{"formula": "VHfS4", "case": "nanosheet, isotropic in-plane strain of +1%", "xc": "MS2", "calculated energy gap [eV]": 0.00}
{"formula": "ScAs2S4I", "sg": "P4/mmm, No. 123", "case": "in the ScSb2S4I lattice", "xc": "PBEsol", "calculated energy gap [eV]": 0.00}
{"formula": "LaLiO2", "sg": "P4/mmm, No. 123", "xc": "GW (G₀W₀@PBE)", "calculated energy gap [eV]": 1.79}
{"formula": "PbHfSr2O6", "sg": "P4/mmm, No. 123", "xc": "HSEsol", "remark": "doubtful: the pseudopotential, basis or grid may have caused an error", "calculated energy gap [eV]": 1.92}
{"formula": "AlPt2O4", "sg": "Fd-3m, No. 227", "case": "in the Ni2AlO4 lattice", "xc": "r²SCAN", "calculated energy gap [eV]": 0.00}
{"formula": "Mn2SSe", "sg": "P3m1", "xc": "SCAN", "calculated energy gap [eV]": 0.48}
{"formula": "Al3P2As", "sg": "P3m1, No. 156", "xc": "PBE0@PBE", "calculated energy gap [eV]": 2.70}
{"formula": "CuVCl2F", "sg": "P2/m, No. 10", "xc": "r²SCAN", "remark": "not the ground state; doubtful", "calculated energy gap [eV]": 0.70}
{"formula": "Al2Ga2P3As", "sg": "Pm", "case": "at 1.5 GPa", "xc": "GLLB-SC", "calculated energy gap [eV]": 2.04}
{"formula": "GaAlN2", "sg": "P3m1", "case": "+3% biaxial strain in the (0001) plane, other dimensions held", "xc": "HSE06@PBE", "calculated energy gap [eV]": 3.67}
{"formula": "AlScTa2O8", "sg": "P2", "xc": "GLLB-SC", "calculated energy gap [eV]": 6.28}
{"formula": "BiTaO4", "sg": "Cmmm", "observed": "BiTaO4 (phase not stated): band gap 2.7 eV", "xc": "GW (G₀W₀@PBE)", "calculated energy gap [eV]": 2.62}
{"formula": "wurtzite cadmium(II) telluride", "observed": "CdTe (P63mc): band gap 1.47 eV (film, UV-Vis absorption)", "xc": "r²SCAN", "calculated energy gap [eV]": 1.22}
{"formula": "ordered Hf0.25Zr0.75O2", "sg": "I-42m, No. 121", "case": "(110) biaxial strain, ε = +1.5%", "xc": "r²SCAN", "calculated energy gap [eV]": 4.71}
{"formula": "W2ZnCdO8", "sg": "P2, No. 3", "case": "(010) biaxial strain, ε = +3%", "xc": "HSE06@PBE", "calculated energy gap [eV]": 4.66}
{"formula": "In8Te2Se5S", "case": "nanosheet, uniaxially strained in-plane by +1.5%, normal to a shortest lattice vector", "xc": "HSE06@PBE", "calculated energy gap [eV]": 2.13}